Simulation summary

GGA-PBEsol predicts that Sc6HfZrO2 (space group Cm) has a Debye temperature Θ_D from the average sound velocity of 394.3 K.
BLYP predicts that Cu8AgAu (space group P2/m) (remark: doubtful: it includes the strain energy of another functional's geometry) has a ΔH_f of 0.11 eV atom⁻¹.
N12 gives WMnFeGa (space group P-43m) a total-energy difference E − E(ordered F-43m) of 49.59 meV per atom.
r²SCAN gives SbScO3 (space group R3m) an atomic volume of 14.9 Å^3/atom.
DFT-LDA predicts that Sr4PdAg3 (space group R-3m) has an atomic volume of 25.2 Å^3/atom.
r²SCAN+D3(BJ) predicts that C16H11BrO (space group P2_1/c) (remark: doubtful: the cell isn't fully relaxed) has a theoretical E_g^dir of 2.071 eV.
DFT-LDA predicts that CrS2 (space group C2/m) (constrained to the TiS2 lattice) has a total magnetic moment per atom of 0.68 μB/atom.
LAK predicts that CdMgSe2 (space group P3m1) has a theoretical E_g^dir of 2.144 eV.
r²SCAN gives MnCo3Ga2 (space group P-3m1) (at 1.5 GPa) a total magnetic moment per atom of 0.81 μB/atom.
DFT-LDA predicts that HSbS2 (space group C2/m) has a ΔH_f of -0.31 eV atom⁻¹.
WC predicts that PtAgCuAl5 (space group P3m1) (remark: doubtful: it includes the strain energy of another functional's geometry) has a ΔH_f of -0.33 eV atom⁻¹.
optB88-vdW gives RuIrNi2Cu8 (space group I4/mmm) a density of states within about 0.4 eV of the Fermi energy of 0.832 states/eV per atom.
r²SCAN predicts that CoNiZrSi2 (space group F222) (constrained to the CoPdZrSi2 lattice) has a density of states within about 0.4 eV of the Fermi energy of 0.469 states/eV per atom, a spin polarization around the Fermi energy of -2.69 % and a maximum local spin moment of 1.034 μ_B.
PBEsol+D3(BJ) predicts that In3AsSb2 (space group P-3m1) (P3m1 chemical order, 17% hetero-pairs) (remark: doubtful: a label or description may not fit the structure that was computed) has a density of states within about 0.4 eV of the Fermi energy of 0.541 states/eV per atom.
DD-PBE0 predicts that PbLiSeF (space group P4/nmm) has a theoretical bandgap of 2.23 eV.
HSE predicts that Li2RaGeSe4 (space group I-42m) (-1.6% [100] uniaxial strain) has a unit cell dimension c of 8.705 angstrom, a crystallographic density D_x of 4.899 g/cm3, an average nearest-neighbor distance of 2.549 angstrom, a shortest Ra–X distance (X in the first shell) of 3.350 angstrom, a longest Ra–X distance (X = first-shell neighbor) of 3.517 angstrom and a mean lateral strain ε_lat of 0.573 %.
HSE predicts that CaInBr3 (space group R3m) (constrained to the CaInCl3 lattice) has a theoretical E_g^dir of 4.279 eV, an isotropic shear modulus μ (Hill approximation) of 10.23 GPa, a Young's modulus (Voigt–Reuss–Hill average) of 27.88 GPa, a second-order elastic constant C11 of 49.22 GPa, a second-order elastic constant C12 of 25.18 GPa and a second-order elastic constant C13 of 29.97 GPa.
r²SCAN gives CoNiCu3 (space group Cm) (+5.4% shear strain between [001] and [010]) a theoretical bandgap of 0.00 eV.
GGA-PBEsol gives Sr2Ca4SeTe5 (space group C2/m) (remark: doubtful) a conduction-band effective mass of 0.34 m0.
PBEsol+D3 predicts that C9H5N (space group P-1) has an atomic volume of 10.2 Å^3/atom. Measurements on it find a volume of 11.28 Å³/atom (120 K, diffraction).
r²SCAN gives Cr6AgSe8 (space group R-3) (constrained to the Mo6AgSe8 lattice) a theoretical bandgap of 0.00 eV.
PET-OMat-S (machine-learned potential) predicts that Sn2PbBi2 (space group I4/mmm) (remark: without LO-TO splitting) has a top zone-centre optical mode of 130 cm^-1.
r²SCAN predicts that Co5CuAl4 (space group P4/mmm) (at 10 GPa) has a density of states within about 0.2 eV of the Fermi energy of 0.518 states/eV per atom, a spin polarization around the Fermi energy of -53.03 % and a maximum local spin moment of 0.870 μ_B.
EAM (force field) predicts that TiMo7 (space group Cmmm) has an atomic volume of 15.8 Å^3/atom.